Calculated properties

## Mn4CoNi3 (Fmm2)
DFT-HSE06 results
remark: not the ground state; doubtful
atomic volume: 10.1 Å3/atom

## In8AsP2Sb5 (Cm, no. 8)
PET-MAD-S 1.6+D3(BJ) (machine-learned potential) results
atomic volume: 31.1 Å3/atom

## Cs2RbAsF6 (Fm-3m, no. 225)
DFT-PBEsol results
atomic volume: 20.7 Å3/atom

## Mo3PtSe4Te4 (R3m)
PET-MAD-S 1.6 (machine-learned potential) results
atomic volume: 23.4 Å3/atom

## PtAl3InGa (I212121, no. 24)
DFT-r2SCAN results
atomic volume: 19.0 Å3/atom

## W2SeTe3 (Pm, no. 6)
rVV10 results
atomic volume: 26.2 Å3/atom

## SnGeSi4C4 (Cm, no. 8)
PET-MAD-S 1.6 (machine-learned potential) results
atomic volume: 13.0 Å3/atom

## Sc2Ag (C2/m, no. 12)
DFT-PBEsol results
atomic volume: 21.1 Å3/atom

## Zr6Fe7 (R-3m, no. 166)
PET-OMat-S (machine-learned potential) results
atomic volume: 15.8 Å3/atom

## AgZn4 (C2/m)
DFT-PBEsol results
atomic volume: 14.5 Å3/atom

## Ba2Cu2TeSe2 (P-1)
DFT-HSE06 results
atomic volume: 29.0 Å3/atom

## In (P63/m, no. 176)
DFT-PBEsol results
atomic volume: 27.3 Å3/atom
experimental value: In (I4/mmm): volume 25.49 Å³/atom (diffraction)

## SrCO3 (Ama2, no. 40)
r2SCAN+D4 results
atomic volume: 13.8 Å3/atom
experimental value: SrCO3 (Pnma): volume 12.84 Å³/atom (diffraction)

## rock-salt GaP
BEEF-vdW results
atomic volume: 17.3 Å3/atom
experimental value: GaP (F-43m): volume 20.24 Å³/atom (diffraction)

## FePt4Ni7 (P-1, no. 2)
DFT-PBEsol results
atomic volume: 12.2 Å3/atom

## hawleyite (CdS)
PBEsol+D3 results
atomic volume: 24.3 Å3/atom
experimental value: volume 24.81 Å³/atom (diffraction)

## Ti10Zn8AlGa (I4/mmm, no. 139)
DFT-PBEsol results
atomic volume: 14.9 Å3/atom

## Ba4Te3SeS4 (Cm, no. 8)
HSE06+D3 results
atomic volume: 32.7 Å3/atom

## FeGa2Al6 (P-62m, no. 189)
DFT-r2SCAN results
atomic volume: 15.4 Å3/atom

## U4Co3PtSn2 (Amm2, no. 38)
rVV10 results
remark: doubtful
atomic volume: 19.9 Å3/atom

## Ag2O3 (Fdd2, no. 43)
DFT-r2SCAN results
atomic volume: 12.5 Å3/atom
experimental value: volume 12.36 Å³/atom (diffraction)

## V5RuFe4 (P4/mmm, no. 123)
DFT-PBEsol results
atomic volume: 11.8 Å3/atom

## KAg3ZrSe4 (P-43m, no. 215)
DFT (LDA) results
atomic volume: 27.6 Å3/atom

## Cs2K2Mg4SbAs3 (I4mm, no. 107)
DFT-r2SCAN results
atomic volume: 30.9 Å3/atom